Crystal; Symmetry; Case; Theory; Remark; Atomic volume [Å^3/atom]; measured
zinc-blende gallium mononitride; -; biaxial ε_∥ = +2.4%, (110) plane; PET-OMAD-S (machine-learned potential); -; 11.8; unstrained GaN (P63mc): volume 11.52 Å³/atom (diffraction)
intermetallic CdZnPb2Bi4; I-4; -; DFT (LDA); -; 35.3; -
CdGaSbTe; Cm; -; DFT-PBEsol; -; 31.2; -
KAlGe; P-6m2; -; r2SCAN+rVV10; -; 28.5; -
intermetallic Sc3Pd2Au; P4/mmm; -; DFT-PBEsol; -; 17.9; -
intermetallic TiCoCuIn; F-43m; -; DFT (LDA); -; 13.5; -
RbCsI2O6; Pm; -; DFT-HSE06; -; 20.1; -
lithium strontium arsenide (LiSrAs); P4/nmm; -; PET-MAD-S 1.6 (machine-learned potential); -; 23.5; LiSrAs (Pnma): volume 23.13 Å³/atom (295 K, diffraction)
magnesium indium tin arsenide (MgIn2SnAs4); I-42m; at 1 gigapascals; DFT-HSE06; -; 27.6; -
beta-BaHfP2O8; -; -; DFT-HSE06; -; 15.2; -
lanthanum silver antimonide (LaAgSb); I41md; -; DFT-r2SCAN; -; 27.7; -
pentalithium aluminate (Li5AlO4); P2/m; -; SevenNet-l3i5 (machine-learned potential); -; 8.1; Li5AlO4 (Pmmn): volume 9.35 Å³/atom (diffraction)
Sb2S2Se; R-3m; -; CHGNet 0.3.0+D3(BJ) (machine-learned potential); -; 23.4; -
alpha-elemental tin; Fd-3m; biaxial ε_∥ = -1%, (110) plane; LAK; -; 37.5; unstrained Sn (Fd-3m): volume 34.19 Å³/atom (diffraction)
CV2; P-3m1; +2% [0001] uniaxial strain; SCAN; -; 10.9; unstrained CV2 (Pbcn): volume 10.99 Å³/atom (diffraction)
intermetallic La2PdCu; Amm2; -; MACE-MPA-0 (machine-learned potential); -; 25.7; -
intermetallic Ta2NbRh; P4/mmm; -; r2SCAN+SOC; -; 16.7; -
BaMn2NAs; I4mm; -; DFT-r2SCAN; doubtful; 16.9; -
La3P2Te; Immm; -; WC; -; 29.0; -
intermetallic Ca2Ag; I4/mmm; -; PET-OMAD-S (machine-learned potential); -; 29.7; -
intermetallic MoFe2Ni; P4/mmm; at 2.5 gigapascals; EAM (force field); doubtful: it relaxed to a cell whose proportions differ from the given one's by over 8%; 12.1; -
Sr4SiGeO8; F222; -; MACE-MPA-0 (machine-learned potential); -; 16.2; -
Al5P2AsBi2; I-4m2; -; DFT-HSE06; -; 25.1; -
intermetallic Mg2ScSn; P4/mmm; at 6 gigapascals; HISS; -; 19.9; -
Al3GaN2As2; Amm2; -; DFT-PBEsol; -; 15.8; -
TiSiO4; P63mc; -; DFT-r2SCAN; -; 20.5; -
intermetallic V3Ru; Immm; -; DFT (LDA); -; 12.6; -
WMoSe4; Cm; at 6 GPa; rVV10; -; 19.5; -
barium cadmium nitride (BaCd2N2); P-3m1; -; DFT-r2SCAN; -; 17.9; -
Ga3AlBAs5; R3m; -; DFT-PBEsol; -; 20.9; -
Sr2Li2AsPO8; Amm2; -; DFT-PBEsol; -; 13.5; -
Ge5C3; Cm; biaxial ε_∥ = +1%, (001) plane; DFT (LDA); -; 14.0; -